First-principles data

In the lab, undoped PbSbO2Br (alloy, I4/mmm) shows a band gap of 2.67 eV (UV/Vis diffuse reflectance). According to DFT (PBE), a neutral Sb vacancy in PbSbO2Br (I4mm) (25-atom cell) has a computed largest E_g near the Fermi energy of 2.497 eV and a computed E_LUMO − E_HOMO of 0.000 eV.
At the DFT (r2SCAN) level, a neutral vacancy on the Se sublattice in Cd4S3Se (P3m1) (supercell of 32 atoms) shows a computed largest E_g near the Fermi energy of 1.470 eV and a computed E_LUMO − E_HOMO of 1.470 eV.
According to PBE+D3(BJ), W4S7Se (P3m1) has a computed largest E_g near the Fermi energy of 0.745 eV and a computed E_LUMO − E_HOMO of 0.745 eV.
At the HSE06@PBE level, MgKP (Cmme) (-4.5% biaxial strain in the (110) plane, indexed on the ordered cell) shows a computed largest E_g near the Fermi energy of 2.780 eV and a computed E_LUMO − E_HOMO of 2.780 eV.